DFT results

Zr$_3$Pd$_4$As$_4$ (space group I$\bar{4}$2m) by HSE06 -> calculated band gap E$_g$ 0.77 eV
CuPS$_3$ (space group P4$_2$/mnm), +3.6% strain along [001], no Poisson relaxation by HSE06 -> calculated band gap E$_g$ 2.27 eV [lab value: unstrained CuPS3 (P42/mnm): band gap 2.2 eV (298 K, UV-vis diffuse reflectance)]
ZrGe$_2$S$_5$Te (space group Cm) by vdW-DF3-opt1 -> calculated band gap E$_g$ 0.31 eV
AgAlO2 (space group P63/mmc) by LC-ωPBE -> calculated band gap E$_g$ 8.45 eV [lab value: AgAlO2 (Pna21): band gap 2.95 eV (powder)]
Zr$_2$VB$_4$ (space group Immm), (001) in-plane biaxial strain of -1.2% by PBEsol -> calculated band gap E$_g$ 0.00 eV
Rb$_3$KI$_4$ (space group Cmmm), (001) in-plane biaxial strain of -1% by r2SCANh -> calculated band gap E$_g$ 5.01 eV
Cs2HfI6 (space group Fm-3m) by HSE06 -> calculated band gap E$_g$ 3.16 eV
MoW$_3$ (space group Immm), (010) in-plane biaxial strain of +2% by HSEsol -> calculated band gap E$_g$ 0.00 eV
MnZn$_3$O$_4$ (space group P$\bar{4}$3m) by r2SCAN+rVV10 -> calculated band gap E$_g$ 0.00 eV
SnC$_7$Si$_4$ (space group P1) by PBEsol -> calculated band gap E$_g$ 0.00 eV
monoclinic Ga$_2$O$_3$ by DD-r2SCANH -> calculated band gap E$_g$ 5.19 eV [lab value: band gap 4.9 eV (bulk)]
Mo$_5$Nb$_3$ (space group P4/mmm) by HSE06 -> calculated band gap E$_g$ 0.00 eV